Simulation summary

r²SCAN+U+rVV10 gives FeWCl6 in P2 an average volume per atom of 22.6 A^3/atom. r²SCAN+rVV10 predicts that ZrTaSe in P4/nmm has an average volume per atom of 20.1 A^3/atom. r2SCAN predicts that BaYCo4P4 in P4/mmm has an average volume per atom of 15.9 A^3/atom. r2SCAN predicts that YbMnGe in Pnma has an average volume per atom of 20.0 A^3/atom. Measurements on YbMnGe (Pnma) find a volume of 20.85 Å³/atom (diffraction). PBE predicts that orthorhombic vanadium hemicarbide has an average volume per atom of 10.9 A^3/atom. In experiments on V2C (Pbcn), the volume is 10.99 Å³/atom (diffraction). r2SCAN predicts that ZrTcS2Br2 in Imm2 has an average volume per atom of 22.9 A^3/atom. HSE06 gives LuOCl (lutetium oxide chloride) in P4/nmm an average volume per atom of 18.8 A^3/atom. r²SCAN+U predicts that FeVO4·H2O in C2/c has an average volume per atom of 10.9 A^3/atom. Measurements on VFeH2O5 (P-1) find a volume of 10.54 Å³/atom (diffraction). r²SCAN+rVV10 predicts that Cs2HgSnPo4 in C222 has an average volume per atom of 42.1 A^3/atom. r2SCAN predicts that CaRh2As2 in I4/mmm has an average volume per atom of 18.1 A^3/atom. r²SCAN+D4 predicts that H2SeO3 in P-1 has an average volume per atom of 11.6 A^3/atom. r2SCAN gives NbCoGe in P6_3mc (spin polarisation off) an average volume per atom of 14.5 A^3/atom.